[PET-OMAD-S (machine-learned potential)] Sn3PbO8 (space group Immm): highest Γ-point phonon frequency of the simulation cell = 696.2 cm^-1
[DFT (PBEsol)] LiNa7O4 (space group #215): highest Γ-point phonon frequency of the simulation cell = 378.2 cm^-1
[DFT (PBE)] AsSb3Sn4 (space group #221): highest Γ-point phonon frequency of the simulation cell = 125.6 cm^-1
[DFT (PBEsol)] O3SeZn4 (space group #215): highest Γ-point phonon frequency of the simulation cell = 437.4 cm^-1, mixing energy relative to ZnSe and ZnO in the F-43m structure = 131.1 meV atom⁻¹
[DFT (PBEsol)] Be2STe (space group #115): highest Γ-point phonon frequency of the simulation cell = 613.6 cm^-1, mixing energy relative to BeTe and BeS in the F-43m structure = 99.03 meV atom⁻¹
[PET-OMAD-S (machine-learned potential)] Cl7FSr4 (space group #215): highest Γ-point phonon frequency of the simulation cell = 215.2 cm^-1
[DFT (PBEsol)] B2 PdSc: highest Γ-point phonon frequency of the simulation cell = 244.3 cm^-1, Voigt-Reuss-Hill Poisson ratio ν_VRH = 0.347, v_L (polycrystal) = 5.003 km/s, transverse sound velocity v_t of the polycrystalline aggregate = 2.421 km/s, Debye characteristic temperature from elastic data = 312.4 K [experiment: Debye temperature = 310 K (CsCl type, calorimetric, extrapolated to 0 K)]
[MACE-MPA-0 (machine-learned potential)] Na2Rb (space group #164): highest Γ-point phonon frequency of the simulation cell = 83.92 cm^-1
[DFT (PBEsol)] zinc blende PbS: highest Γ-point phonon frequency of the simulation cell = 177.9 cm^-1, energy difference ΔE vs. the rock salt (B1) structure = 263.5 meV atom⁻¹
[DFT (PBEsol)] L12 Pd3Au (space group Pm-3m): highest Γ-point phonon frequency of the simulation cell = 209.1 cm^-1, ΔH_mix from the Fm-3m end members Pd and Au = -47.21 meV atom⁻¹
[PET-OMAD-S (machine-learned potential)] Li5Na3O4 (space group #215): highest Γ-point phonon frequency of the simulation cell = 537.0 cm^-1
[DFT (PBEsol)] Sr2SeO (space group P4/mmm): highest Γ-point phonon frequency of the simulation cell = 229.7 cm^-1
[DFT (PBEsol)] zinc blende AsB: highest Γ-point phonon frequency of the simulation cell = 728.5 cm^-1, Voigt-Reuss-Hill Poisson ratio ν_VRH = 0.152, v_L (polycrystal) = 7.720 km/s, transverse sound velocity v_t of the polycrystalline aggregate = 4.947 km/s, Debye characteristic temperature from elastic data = 677.2 K [experiment: Poisson's ratio = 0.22 (cubic), Debye temperature = 668 K (single crystal, calorimetric, low-temperature heat capacity)]
[DFT (PBEsol)] AlBN2 (space group Pmc21): highest Γ-point phonon frequency of the simulation cell = 1007 cm^-1, mixing energy relative to AlN and BN in the P63mc structure = 244.4 meV atom⁻¹
[DFT (PBEsol)] Al3InP4 (space group #215): highest Γ-point phonon frequency of the simulation cell = 423.1 cm^-1, mixing energy relative to InP and AlP in the F-43m structure = 8.553 meV atom⁻¹
[DFT (PBEsol)] SrCa3O4 (space group Pm-3m): highest Γ-point phonon frequency of the simulation cell = 398.6 cm^-1, mixing energy relative to SrO and CaO in the Fm-3m structure = 41.81 meV atom⁻¹
[PET-OMAD-S (machine-learned potential)] Sr3CaZn2N4 (space group Amm2): highest Γ-point phonon frequency of the simulation cell = 678.9 cm^-1, mixing energy relative to Ca2ZnN2 and Sr2ZnN2 in the I4/mmm structure = 18.69 meV atom⁻¹
[GFN1-xTB (tight binding)] Si5Sn (space group #119) (remark: doubtful: it relaxed to a cell whose proportions differ from the given one's by over 8%): highest Γ-point phonon frequency of the simulation cell = 367.2 cm^-1, ΔH_mix from the I41/amd end members Sn and Si = 26.12 meV atom⁻¹
[DFT (PBEsol)] L12 LaPd3 (space group Pm-3m): highest Γ-point phonon frequency of the simulation cell = 161.5 cm^-1, Voigt-Reuss-Hill Poisson ratio ν_VRH = 0.321, v_L (polycrystal) = 4.376 km/s, transverse sound velocity v_t of the polycrystalline aggregate = 2.249 km/s, Debye characteristic temperature from elastic data = 286.5 K
[DFT (PBE)] La4PSb3 (space group #221): highest Γ-point phonon frequency of the simulation cell = 146.2 cm^-1, mixing energy relative to LaP and LaSb in the Fm-3m structure = 62.92 meV atom⁻¹
[DFT (PBE)] HK (space group #225): highest Γ-point phonon frequency of the simulation cell = 642.2 cm^-1, Voigt-Reuss-Hill Poisson ratio ν_VRH = 0.195, v_L (polycrystal) = 4.406 km/s, transverse sound velocity v_t of the polycrystalline aggregate = 2.712 km/s, Debye characteristic temperature from elastic data = 312.8 K
[DFT (PBEsol)] BaPbSe2 (space group P4/mmm) (remark: doubtful): highest Γ-point phonon frequency of the simulation cell = 154.8 cm^-1
[PET-OMAD-S (machine-learned potential)] Bi3La4Sb (space group #221): highest Γ-point phonon frequency of the simulation cell = 97.92 cm^-1, mixing energy relative to LaSb and LaBi in the Fm-3m structure = -2.495 meV atom⁻¹
[DFT (PBEsol)] fluorite CdF2 (space group #225): highest Γ-point phonon frequency of the simulation cell = 395.5 cm^-1, Voigt-Reuss-Hill Poisson ratio ν_VRH = 0.368, v_L (polycrystal) = 4.887 km/s, transverse sound velocity v_t of the polycrystalline aggregate = 2.232 km/s, Debye characteristic temperature from elastic data = 317.8 K [experiment: Poisson's ratio = 0.36 (fluorite, 295 K, Hill average of single-crystal constants, ultrasonic pulse), longitudinal speed of sound = 4.829 km/s (fluorite, 295 K, Hill average of single-crystal constants, ultrasonic pulse), transverse speed of sound = 2.274 km/s (fluorite, 295 K, Hill average of single-crystal constants, ultrasonic pulse), Debye temperature = 317 K (CaF2 type, 298 K, diffraction, X-ray Debye-Waller factors)]